PET-OMat-S (machine-learned potential) run on ordered In₀.₇₅Ga₀.₂₅Te₀.₅Se₀.₅ (No. 22) finished: volume = 30.5 Å³ per atom
PET-OMAD-S (machine-learned potential) run on aluminum boride AlB₂ (No. 191), +2.25% biaxial strain parallel to (101̄0) finished: volume = 8.8 Å³ per atom
MACE-MPA-0 (machine-learned potential) run on manganese cobalt palladium germanide Mn₂CoPdGe₂ (No. 187) finished: volume = 13.8 Å³ per atom
GGA-PBE run on Ru6GeSi (P4/mmm) finished: volume = 13.8 Å³ per atom
PET-MAD-S 1.6 (machine-learned potential) run on lithium lead arsenide LiPbAs (No. 131) finished: volume = 28.1 Å³ per atom
GGA-PBE run on orthorhombic perovskite LaTiNO₂ (No. 74) finished: volume = 12.5 Å³ per atom
GGA-PBE run on VMo3N2 (C2/m) finished: volume = 11.9 Å³ per atom
PBE+D3(BJ) run on ordered MoS₀.₅SeTe₀.₅ (No. 156), -1.5% biaxial strain parallel to (0001) finished: volume = 19.6 Å³ per atom
r²SCAN run on cubic BaF2 (Fm-3m) finished: volume = 19.8 Å³ per atom [observed: volume 19.86 Å³/atom (diffraction)]
GGA-PBE run on ordered In₀.₅Sc₀.₂₅Al₀.₂₅N (No. 8), -2% [100] uniaxial strain finished: volume = 14.1 Å³ per atom
r²SCAN run on intermetallic BaAuBi (No. 194), pressure: 1 GPa finished: volume = 32.2 Å³ per atom [observed: BaAuBi (P63/mmc) at ambient pressure: volume 31.84 Å³/atom (diffraction)]
GGA-PBE run on indium gallium phosphide InGa₂P₃ (No. 186) finished: volume = 22.7 Å³ per atom
r²SCAN run on Si3As4 (P31c), -3.6% biaxial strain in the (0001) plane finished: volume = 22.1 Å³ per atom
r²SCAN+rVV10 run on sodium niobium oxide NaNbO₃ (No. 160) finished: volume = 12.3 Å³ per atom [observed: NaNbO3 (Pbcm): volume 11.88 Å³/atom (diffraction)]
AM05 run on ZrTiO4 (Pmma) finished: volume = 12.8 Å³ per atom
DFT-LDA run on Ge₅C₃ (No. 215) finished: volume = 14.3 Å³ per atom
SevenNet-l3i5 (machine-learned potential) run on Au2CoIn (P3m1) finished: volume = 17.2 Å³ per atom
SevenNet-l3i5 (machine-learned potential) run on MgAgZnSn (F-43m) finished: volume = 20.3 Å³ per atom
PBE+D3(BJ) run on vanadium tungsten niobium sulfide VW₂NbS₈ (No. 156), +1.5% biaxial strain parallel to (0001) finished: volume = 17.9 Å³ per atom
SevenNet-l3i5 (machine-learned potential) run on cerium tin oxide Ce₂SnO₆ (No. 164) finished: volume = 12.9 Å³ per atom
GGA-PBEsol run on Cu₂FeSiTe₄ (No. 42), +1.6% biaxial strain parallel to (001) finished: volume = 25.7 Å³ per atom
GGA-PBEsol run on intermetallic Ni₃Zn₃GaPb (No. 38) finished: volume = 13.9 Å³ per atom
PET-OMat-S (machine-learned potential) run on Hf3Nb3SnSb (R3) finished: volume = 20.2 Å³ per atom
PET-OMAD-S (machine-learned potential) run on anatase-type SnO2 (I41/amd), -3% biaxial strain in the (100) plane finished: volume = 13.2 Å³ per atom [observed: unstrained SnO2 (P42/mnm): volume 11.92 Å³/atom (diffraction)]